DFT results

- ScAsO4 (No. 65): r²SCAN, at 300 K with vibrations phonon-corrected volume V at 300 K from the r2SCAN meta-GGA 10.66 A^3/atom
- Hf2TiN3 (I4/mmm): r²SCAN+DMFT at 600 K with no U on the anions, paramagnetic DMFT energy of the lowest plasmon for the most conductive or the average polarisation 3.27 eV
- CuO (copper oxide) (No. 142): r²SCAN+U with independent particles and r²SCAN+U's gap, where absorption reaches 1 per μm (remark: by direct transitions alone, 0.20 eV above the indirect gap) threshold energy hν for an absorption coefficient of 1 per micron 1.82 eV
- ordered ZnI2.5Cl0.5 (No. 15): r²SCANh (remark: without LO-TO splitting) top zone-centre optical mode 275 cm⁻¹
- LaTaO4 (lanthanum tantalum oxide) (No. 33): HSE calculated minimum direct energy gap 4.91 eV
- Lu3BiMo2O12 (P2/c), temperature: 300: Boltzmann equation in the hybrid HSE06 direction-averaged lattice thermal conductivity κ_lat at 300 K from the HSE06 phonon BTE 2.50 W/m-K, min. principal κL (300 K, BTE, HSE06) 2.26 W/m-K, ratio of κL along the most conductive direction to that along the least conductive at 300 K (Boltzmann transport, HSE06) 1.17, average phonon linewidth as a percentage of frequency at 300 K from a BTE calculation at the HSE06 level 3.68 %, HSE06 BTE fraction of phonon thermal conductivity arising from intermode tunneling at 300 K 24.20 %
- TiW2Tc (F-43m): r²SCAN total magnetic moment per atom 0.00 μ_B/atom
- Co7As (Fm-3m): r²SCAN atomic volume 11.2 A^3/atom
- NiVTeBr2 (P-3m1): r²SCAN enthalpy of formation -0.85 eV/atom
- Ba3SiO (I4/mcm), (100) surface: r²SCAN surface energy γ 0.47 J m-2
- HgIn2Se4 (mercury indium selenide) (No. 227): HSE calculated band gap 0.38 eV; vs observed: HgIn2Se4 (I-4): band gap 1.45 eV
- Zn2AlSbS2 (No. 36): r²SCAN atomic volume 22.5 A^3/atom
- ordered CuBSe1.5S0.5 (No. 31): HSEsol enthalpy of formation -0.29 eV/atom
- Mo2Si (molybdenum silicide) (No. 140), spin-orbit: if heavy: r²SCAN logarithmic average phonon frequency ω_log in r2SCAN, including any spin-orbit correction 20.3 meV, intrinsic London penetration depth from r²SCAN, with any correction for spin-orbit coupling 53 nm, clean-limit coherence length (r2SCAN, with any SOC correction) 71 nm, superconducting gap variation across the Fermi surface (r2SCAN, SOC-corrected where applicable) 37 %, electron–phonon coupling constant times mean square phonon energy (r2SCAN, including any spin–orbit correction) 368 meV²
- TiTaO3N (No. 4): r²SCANh, of the electrons alone, at long wavelengths birefringence magnitude 0.223, n 2.601
- Pb2TiPoO6 (R3m): HSE06, of the electrons alone, at long wavelengths birefringence magnitude 0.166, n 2.373
- IrPTe (P213), temperature: 600, bands: hse06, doping: 21: Boltzmann transport with scattering in proportion to the density of states (r²SCAN's bands fitted to HSE06's, with spin-orbit coupling) n-type Seebeck coefficient S (n = 10²¹ cm⁻³, T = 600 K, τ⁻¹ ∝ DOS) -9 μV K⁻¹, S (p-type, 10²¹ cm⁻³, 600 K, 1/τ ∝ DOS) 13 μV K⁻¹
- Ba2N (barium nitride) (No. 140): r²SCAN+rVV10 D_calc 4.69 g/cm^3, energy relative to the most stable decomposition products 87 meV atom⁻¹, E_coh 3.63 eV/atom, Fermi-level density of states 0.25 per eV per atom
- SnO2 (tin oxide) (No. 131): r²SCAN+rVV10 D_calc 2.95 g/cm^3, energy relative to the most stable decomposition products 862 meV atom⁻¹, E_coh 4.15 eV/atom; vs observed: SnO2 (cassiterite, P42/mnm): density 6.99 g/cm³ (pure material); SnO2 (tetragonal, P42/mnm): cohesive energy 1370 kJ/mol (atomization energy at 0 K)
- SrHfO3 (strontium hafnium oxide) (No. 167): r²SCAN total magnetic moment per atom 0.00 μ_B/atom
- Al20Si4P15 (No. 51): r²SCAN hyperbolic bandwidth 0.52 eV, chroma in the L*a*b* color space 3, CIELAB lightness 64, a* value -2, CIELAB yellow-blue coordinate b* -3, middle principal plasma frequency normalised by the highest 0.91
- BiCuTe2 (bismuth copper telluride) (No. 160): HSE calculated minimum direct energy gap 0.85 eV, D_calc 7.23 g/cm^3, energy relative to the most stable decomposition products 26 meV atom⁻¹
- ZnBeVBO6 (No. 5): r²SCAN bulk modulus 111 GPa
- LaTe3 (lanthanum telluride) (No. 63): r²SCAN+rVV10 D_calc 6.70 g/cm^3, energy relative to the most stable decomposition products -12 meV atom⁻¹, E_coh 4.19 eV/atom, Fermi-level density of states 0.20 per eV per atom; vs observed: density 6.88 g/cm³ (orthorhombic (pseudotetragonal))